Computed values

crystal, symmetry, case, functional, remark, result, experimental value
MnRh2Al3, "P4/mmm, No. 123", -, rMS-RPBEl, -, net magnetization 0.4 Bohr magnetons per atom, -
Nb2CuCS2, "P3m1, No. 156", -1.5% (11-20) biaxial strain, DFT (r2SCAN), -, out-of-plane strain normal to (11-20) 1.250 %, -
NiCu4, "C2/m, No. 12", -, DFT (r2SCAN), -, density of states within about 0.4 eV of the Fermi energy 0.523 states/eV per atom, -
CoMoCu, "P4/nmm, No. 129", -, DFT-PBEsol, without LO-TO splitting, maximum zone-center phonon frequency (no LO-TO splitting) 266 1/cm, -
CrMo2Pd6Zn3, "Cmmm, No. 65", -, BLYP, not the ground state, density of states within about 0.4 eV of the Fermi energy 0.594 states/eV per atom; DOS spin polarization near EF 27.09 %; largest local spin magnetic moment μ_spin 3.009 μB, -
Ge3Si, "R3m, No. 160", "under biaxial strain of +2% in the (0001) plane, other dimensions fixed", GW (G₀W₀@HSE06), -, calculated VBM–CBM gap 0.9 eV, -
Zr2Cr3Ir, "R-3m, No. 166", -, DFT-PBEsol, without LO-TO splitting, maximum zone-center phonon frequency (no LO-TO splitting) 328 1/cm, -
InGa2AlSb4, P-42m, -1% biaxial strain in the (001) plane, hybrid DFT (HSE06), -, frequency of the lowest Γ-point optical mode (negative values denote imaginary frequencies) 49.30 1/cm, -
BaZn2P2, "P-3m1, No. 164", -, DFT (LDA), -, atomic volume 21 Å³ per atom, BaZn2P2 (I4/mmm): volume = 21.37 Å³/atom (diffraction)
Ag3SbO4, "P-43n, No. 218", "uniaxial [110] strain of +2%, laterally clamped", PET-OMat-S (machine-learned potential), without LO-TO splitting, maximum zone-center phonon frequency (no LO-TO splitting) 645 1/cm, -
HfTi2N, "Cmmm, No. 65", -, hybrid DFT (HSE06), without LO-TO splitting, maximum zone-center phonon frequency (no LO-TO splitting) 655 1/cm, -
Y2ZnGa3, "P3m1, No. 156", -, DFT-PBEsol, -, "elastic constant C33 91.33 GPa; elastic constant C44 72.19 GPa; direction-averaged ωp 3.596 eV; Drude ħω_p (ab-plane component) 3.835 eV; c-axis Drude plasma frequency 3.062 eV; product of resistivity and electron mean free path, averaged over directions 17.04 10⁻¹⁶ Ω m²", -
In4AsP3, "Pm-3m, No. 221", -2% uniaxial deformation along [110], DFT-PBEsol, -, atomic volume 21 Å³ per atom, -
V4SnC2Se, "P-6m2, No. 187", -, PET-MAD-S 1.6 (machine-learned potential), -, formation energy from the elements -0.6 eV per atom, -
CaCdBr2, "R-3m, No. 166", -, DFT-PBEsol, -, bulk modulus B 8 GPa, -
Sr3Ca3SiS8, R-3m, -, DFT (r2SCAN), -, crystal density 2.890 g/cc; mean NN distance 2.653 Å; lattice constant a 8.080 Å; lattice constant c 20.36 Å; average of the 6 shortest interatomic distances from the Si site 2.404 Å, -
TiNbMoGa, P4mm, -, DFT-PBEsol, -, elastic Debye temperature θD 416.0 K, -
Y2PtCu, P4/mmm, -, hybrid DFT (HSE06), -, formation energy from the elements -0.8 eV per atom, -
CdHgZn2Te4, "Cm, No. 8", -, hybrid DFT (HSE06), -, frequency of the highest optical mode at Γ in the computed cell 173.2 1/cm; energy relative to the composition-weighted average of HgZnTe2 and CdZnTe2 in their Cm forms 0.539 meV per atom, -
MoPt2Cu, "P4/mmm, No. 123", -, MS-B86bl, -, atomic volume 14 Å³ per atom, -
MgZnTe2, "Pmc21, No. 26", -2.4% (100) biaxial strain, DFT (r2SCAN), -, frequency of the lowest Γ-point optical mode (negative values denote imaginary frequencies) 38.41 1/cm; mean electronic dielectric constant ε∞ 6.197; directionally averaged long-wavelength refractive index 2.489, -
Cd3Au3Ag2, C2/m, -, MS-PBEl, doubtful: it includes the strain energy of another functional's geometry, formation energy from the elements -0.1 eV per atom, -
H2InI2Br3, "P1, No. 1", -, r2SCAN+D3(BJ), -, formation energy from the elements -0.6 eV per atom, -
LaMn2O6, "P-31m, No. 162", -, SevenNet-0 (machine-learned potential), without LO-TO splitting, maximum zone-center phonon frequency (no LO-TO splitting) 624 1/cm, -
Ni2Ge, "P63/mmc, No. 194", -, PET-OMat-S (machine-learned potential), -, atomic volume 12 Å³ per atom, -
CdGa2O4, P-42m, +1.2% biaxial strain in the (001) plane, mBEEF, -, atomic volume 15 Å³ per atom, -
InPtPd2, "P4/mmm, No. 123", -, SOGGA11, -, frequency of the lowest Γ-point optical mode (negative values denote imaginary frequencies) 100.3 1/cm, -
Ba2Cd2P2O, I4/mmm, -, WC, doubtful: it includes the strain energy of another functional's geometry, formation energy from the elements -0.9 eV per atom, -
CaInSnH, "P3m1, No. 156", -, HISS, -, calculated VBM–CBM gap 0.7 eV, -
AlB4N5, "Imm2, No. 44", +1% (001) biaxial strain, DFT (r2SCAN), -, frequency of the lowest Γ-point optical mode (negative values denote imaginary frequencies) 310.6 1/cm; isotropic average of the lattice thermal conductivity tensor at 300 K 164.5 W m-1 K-1; directionally averaged lattice thermal conductivity at 300 K without isotope scattering 187.2 W m-1 K-1, -
SrMgCdInSn, C2, -, DFT-PBEsol, -, calculated VBM–CBM gap 0.0 eV, -
Ti2As, "P4/nmm, No. 129", -, RPA@r2SCAN, -, formation energy from the elements -0.9 eV per atom, -